First-principles data

ZnK3PH2 (Cm) / DD-r2SCANH with spin-orbit coupling / theoretical band gap: 2.58 eV
SnPbCs2I6 (Fm-3m) / HSEsol / theoretical band gap: 1.06 eV [observed: CsPb0.5Sn0.5I3 (alloy, Pnma): band gap = 1.34 eV (film, optical absorption)]
FeCsO2 (I-42d) / r2SCAN meta-GGA / theoretical band gap: 2.86 eV
AuKI4 (I4/mcm) / HSE06 hybrid DFT / theoretical band gap: 1.13 eV
Cs2ScAlS4 (C2/c) / HSE06 hybrid DFT / theoretical band gap: 4.11 eV
Ta5O8Cl7 (Cmmm) / r2SCAN meta-GGA / theoretical band gap: 1.12 eV
Hg4MnTe5 (I-4) / HSE06 hybrid DFT / theoretical band gap: 0.70 eV
SnK2Br6 (Pc) / r2SCAN+rVV10 / theoretical band gap: 2.35 eV
AgSbS2 (C2/c) / HSE06 hybrid DFT / theoretical band gap: 1.16 eV [observed: AgSbS2 (miargyrite, monoclinic, Cc): band gap = 1.72 eV (powder, diffuse reflectance spectroscopy)]
Pb2Na2Se3 (C2/c) / HSE06 hybrid DFT / theoretical band gap: 1.79 eV
Rb2TlAlF6 (Fm-3m) / r2SCAN0 / theoretical band gap: 7.56 eV
Cs5AuSn4 (Cm) / HSE06 hybrid DFT / theoretical band gap: 0.93 eV